Q: What does PW91 give for BaSrScTaO6 [P4/nmm, no. 129] (remark: doubtful: it includes the strain energy of another functional's geometry)?
A: The formation energy is -3.35 eV/atom.

Task: estimate the DFT (PBE) result for SrFeCO2 [P4/mmm, no. 123] (spin-polarized, FM).
Answer: formation energy -0.80 eV/atom

Q: What does r2SCAN meta-GGA give for Hf2Zr3O10 [C2/m]?
A: The volume is 10.9 Å³/atom.

Q: What does DFT (PBEsol) give for zinc-blende CdSe [F-43m]?
A: The shear modulus (Hill average) is 15.33 GPa, the Young's modulus (Hill average) is 41.88 GPa, the elastic constant C11 is 63.64 GPa, the elastic constant C12 is 46.20 GPa and the elastic constant C44 is 22.37 GPa.
Experimentally, CdSe (F-43m) has a Young's modulus of 53 GPa (film, on GaSb (211)B substrate, nanoindentation). Experimentally, CdSe (P63mc) has a shear modulus of 15.3 GPa.

Task: estimate the DFT (PBE) result for monoclinic zirconium dioxide [P21/c, no. 14] ((001) in-plane biaxial strain of -0.75%).
Answer: theoretical band gap 3.69 eV
In the lab, unstrained ZrO2 (P21/c) shows a band gap of 5.5 eV.

Task: estimate the DFT (PBEsol) result for KLaMoO4 [P4/nmm, no. 129].
Answer: net magnetic moment 0.16 μB/atom

Task: estimate the PET-OMat-S+D3(BJ) (machine-learned potential) result for hexagonal La2O3 [P-3m1].
Answer: lowest optical phonon at the zone centre (negative if imaginary) 100.6 cm⁻¹

Task: estimate the DFT (PBEsol) result for lithium hydride [Fm-3m, no. 225] (ε_biax = -3% in the (111) plane, all other strains zero).
Answer: energy relative to the unstrained cell 5.970 meV/atom and mean in-plane stress, positive in tension -3.659 GPa

Q: What does PBE+D3(BJ) give for Ca2CdSb [Amm2, no. 38] (cell parameters taken from Ca2GaSb)?
A: The theoretical band gap is 0.00 eV.

Q: What does DFT (PBEsol) give for Y2SiWO8 [I-4] (+1% uniaxial strain along [001]) (remark: doubtful)?
A: The hole mass (harmonic mean over directions) is 1.918 m_e.

Task: estimate the DFT (PBE) result for Ni3Sn2Bi2 [Cm, no. 8] (under uniaxial strain of +2% in the [100] direction).
Answer: longest distance from Ni to its first shell of neighbours 3.291 Å and mean transverse strain -0.516 %

Task: estimate the PET-OMat-S (machine-learned potential) result for RbOs2O6 β-pyrochlore ((001) in-plane biaxial strain of +3%).
Answer: energy relative to the unstrained cell 17.71 meV/atom and mean in-plane stress, positive in tension 5.993 GPa

Task: estimate the DFT-LDA result for PbSi3C3Sn [P3m1, no. 156].
Answer: theoretical band gap 0.00 eV

Q: What does WC give for copper(II) oxide [P42/mmc, no. 131]?
A: The density of states within about 0.2 eV of the Fermi level is 0.543 states/eV per atom and the mean Fermi velocity is 3.070 10⁵ m/s.

Task: estimate the MACE-MPA-0 (machine-learned potential) result for BST50 [Fm-3m, no. 225] (ε_biax = +2.4% in the (001) plane, all other strains zero).
Answer: energy relative to the unstrained cell 17.25 meV/atom and mean in-plane stress, positive in tension 8.488 GPa

Q: What does PET-OMAD-S (machine-learned potential) give for MgLa6Al [P4/mmm, no. 123]?
A: The volume is 30.5 Å³/atom.

Q: What does DFT (PBEsol) give for Pb2ZrSnO6 [Fm-3m]?
A: The theoretical smallest direct gap is 2.487 eV.

Task: estimate the PBE+D3(BJ) result for W3MoS8 [P-6m2, no. 187] ((0001) in-plane biaxial strain of -0.75%).
Answer: static dielectric constant 11.9

Task: estimate the DFT (PBEsol) result for MgZnW2O8 [P2, no. 3] (under uniaxial strain of +0.5% in the [001] direction).
Answer: longest distance from Mg to its first shell of neighbours 2.135 Å and mean transverse strain -0.158 %

Task: estimate the DFT-LDA result for V2S2SeTe [P3m1] (on the lattice of Sn2S2SeTe).
Answer: net magnetic moment 0.38 μB/atom

Task: estimate the r2SCAN+D3(BJ) result for MnC2O6 [P21/c, no. 14] ((001) in-plane biaxial strain of +1.2%).
Answer: largest spin moment on one atom 3.000 μB, energy relative to the unstrained cell -0.068 meV/atom and mean in-plane stress, positive in tension 0.211 GPa

Q: What does DFT (PBE) give for scheelite lanthanum niobate ((001) in-plane biaxial strain of -3%)?
A: The theoretical smallest direct gap is 4.310 eV.
Experiment gives LaNbO4 (C2/c) an optical gap of 4.35 eV (from a fit that allows for excitons, at an unstated temperature, by diffuse reflectance, on a powder).

Task: estimate the DFT (PBEsol) result for a freestanding sheet of InGaS2 (remark: doubtful).
Answer: ionization energy 6.25 eV

Q: What does PBE+SOC give for MoTiN2 [P4/mmm] (at 2.5 GPa)?
A: The density of states within about 0.2 eV of the Fermi level is 0.571 states/eV per atom.